Simulation summary

Nb4S3Se4Te (P3m1) (on the lattice of Mo4S3Se4Te) was studied in GFN1-xTB (tight binding) (remark: doubtful: it relaxed to a cell whose proportions differ from the given one's by over 8%), where its DOS near EF (about ±0.4 eV) equals 1.068 states/eV per atom.
Within DFT (r2SCAN), CoPt2RuSi4 (Pm, no. 6) (at a pressure of 3 GPa) is found to have a maximum first-shell Si–neighbour separation r_max of 2.854 Å and a relative change in volume ΔV/V0 of -1.417 %.
CsCl-type CsAu (Pm-3m, no. 221) (uniaxial strain ε = -2.4% along [001]) was studied in SevenNet-l3i5+D3(BJ) (machine-learned potential) (remark: without LO-TO splitting), where its highest-frequency Γ mode without LO–TO splitting equals 61 cm-1.
Ba2ZrSnO6 (P4/mmm) (at 3 GPa) was studied in rigid-ion Morse (force field), where its mean atomic volume equals 14 Å3/atom.
Within WC, Cu2CoSnS4 (Fmm2) is found to have a mean atomic volume of 19 Å3/atom. Experiment gives Cu2CoSnS4 (I-42m) a volume of 19.63 Å³/atom (diffraction).
Mg2Zn2SeTe3 (Fmm2, no. 42) (uniaxial strain ε = -1.5% along [100]) was studied in DFT (r2SCAN), where its calculated direct band gap equals 2.016 eV.
HoTb2FeSn2 (Pnma) was studied in DFT (PBE), where its E_form equals -0.5 eV/atom.
Within DFT (PBEsol), Ag3Cu5O4 (Cm) (-0.8% uniaxial strain along [001]) (remark: doubtful: the k-points may have missed a band edge, or a crossing of bands) is found to have a conduction-band effective mass of 1.00 m₀.
Within RPBE, Pb3S2Te (Cmcm, no. 63) (remark: doubtful: it includes the strain energy of another functional's geometry) is found to have an energy difference ΔE with respect to the I4/mmm ordered configuration of -3.329 meV per atom.
Within GFN1-xTB (tight binding), a 2D form of W2MoS4Se2 (isotropic in-plane strain of +4%) is found to have a hole effective mass mh* harmonically averaged over directions of 0.951 m₀, a total energy per atom referenced to zero strain of 34.70 meV per atom and an avg. in-plane σ2D (tension > 0) of 4.230 N/m.
Within SevenNet-l3i5 (machine-learned potential), Mg5ZnS6 (R3, no. 146) is found to have an E_form of -1.3 eV/atom.
Within PET-OMAD-S (machine-learned potential), Ga2AlPAs2 (I-4m2, no. 119) is found to have an E_form of -0.4 eV/atom.
Within MACE-MPA-0 (machine-learned potential), In5AlN5P (P3m1, no. 156) (remark: without LO-TO splitting) is found to have a highest-frequency Γ mode without LO–TO splitting of 685 cm-1.
Within GFN1-xTB (tight binding), B4PAs2Sb (R3m, no. 160) is found to have a lowest q = 0 optical phonon frequency ν_opt (minus sign if imaginary) of 81.84 cm-1.
Within DFT (PBE), CaMg2Sb2 (P-3m1, no. 164) (+2.4% biaxial (10-10) strain at constant perpendicular cell length) is found to have a calculated bandgap of 0.8 eV.
TaSiCSn (P3m1, no. 156) (at a pressure of 15 GPa) was studied in DFT (PBEsol), where its mean atomic volume equals 15 Å3/atom.